Al₄GaN₂As₃ [R3m, No. 160], (0001) biaxial strain, ε_∥ = +1.5%, ε_⊥ = 0
functional: r2SCAN+SOC
near-Fermi-level density of states (DOS, window half-width ≈ 0.2 eV): 0.034 states/eV per atom
elastic strain energy: 5.286 meV atom⁻¹
mean biaxial stress (tension positive): 3.137 GPa

ZnMn₃C [Pm3̄m, No. 221], -2.4% biaxial strain parallel to (110)
functional: MS-B86bl
near-Fermi-level density of states (DOS, window half-width ≈ 0.2 eV): 0.602 states/eV per atom
spin polarization around the Fermi energy: 8.83 %
largest on-site spin moment: 3.157 μB
elastic strain energy: 13.55 meV atom⁻¹
mean biaxial stress (tension positive): -6.064 GPa
lab value: unstrained ZnMn3C (Pm-3m): ordered moment 1.3 μB (powder, for Mn, 295 K, neutron diffraction)

CoRuY₄ [I422, No. 97]
functional: hybrid DFT (HSE06)
near-Fermi-level density of states (DOS, window half-width ≈ 0.2 eV): 0.854 states/eV per atom
elastic stiffness c11: 128.6 GPa
elastic stiffness c12: 64.10 GPa
elastic stiffness c13: 31.75 GPa
elastic stiffness c33: 136.2 GPa
elastic stiffness c44: -11.86 GPa

NbPtSi [P63mc], on the lattice of HfPtSi
functional: HSE12
near-Fermi-level density of states (DOS, window half-width ≈ 0.2 eV): 0.696 states/eV per atom